Computed values

1. Sm2Mn3Sb4S12 (C2/m): vdW-DF3-opt2 heat of formation -0.85 eV atom⁻¹
2. C1b MnNiSb: PBE+D3 net magnetic moment μ 1.33 Bohr magnetons per atom [measured: saturation moment per atom = 1.31 μB (cubic, low temperature)]
3. Ni2ZrAl (Fm-3m): rVV10 lattice constant a 6.154 Å [measured: a = 6.12 Å]
4. hexagonal magnesium diboride: r2SCAN+rVV10 lattice constant a 3.066 Å, c-axis lattice parameter 3.506 Å [measured: a = 3.085, c = 3.525 Å (hexagonal AlB2-type (C32), powder XRD)]
5. Ba4Cu3Ge20 clathrate: HSEsol (remark: perhaps far from converged in the k-mesh) Debye temperature θ_D 267 K [measured: Debye temperature = 283 K (clathrate, X-ray powder diffraction)]
6. cubic copper(I) nitride: vdW-DF3-opt2 heat of formation 0.24 eV atom⁻¹ [measured: formation enthalpy = 0.19 eV/atom (298 K, thermochemical tables)]
7. tetragonal trinickel phosphide: r2SCAN+rVV10 elastic constant C33 310 GPa, elastic constant C44 71.1 GPa, elastic constant C66 84.4 GPa
8. monoclinic Ca4GdO(BO3)3 (gadolinium calcium oxyborate) (Cm, monoclinic): revPBE static relative permittivity 12.8 [measured: static permittivity = 13.3 (along b, capacitance at 100 kHz)]
9. η-TiNi3: PBE+D3 modulus of elasticity in shear (isotropic) 111 GPa, isotropic modulus of elasticity E 283 GPa, Poisson coefficient ν in the isotropic approximation 0.278, elastic constant C11 373 GPa, elastic constant C12 144 GPa, elastic constant C13 118 GPa
10. tetragonal thallium monoselenide, at the r2SCAN+rVV10 geometry: r2SCANh theoretical lowest direct bandgap 1.25 eV [measured: smallest direct gap = 0.99 eV (in the basal plane, polarised optical measurement)]
11. rhombohedral NaLuS2 (sodium lutetium sulfide) (R-3m, rhombohedral), at the r2SCAN geometry: B3LYP theoretical lowest direct bandgap 4.74 eV
12. rhombohedral Na2SrGeS4 (R3c, rhombohedral): PBE0 theoretical E_gap 4.53 eV [measured: optical gap = 3.8 eV (at an unstated temperature, from the absorption edge)]
13. 1T-iron(II) iodide: revPBE+D3 (remark: D3 may have made this false; in its own antiferromagnetic order) net magnetic moment μ 0.00 Bohr magnetons per atom
14. orthorhombic InVO4 (indium vanadate) (Cmcm, orthorhombic), at the r2SCAN geometry: DD-r2SCANH with spin-orbit coupling theoretical lowest direct bandgap 5.88 eV
15. rock-salt barium sulfide: MACE-MPA-0 (a learned potential that was trained on PBE), at its own relaxed structure and not DFT's cell volume per atom 33.7 Å³ per atom [measured: volume = 32.58 Å³/atom (diffraction)]
16. columbite cobalt niobate: HSEsol theoretical lowest direct bandgap 3.53 eV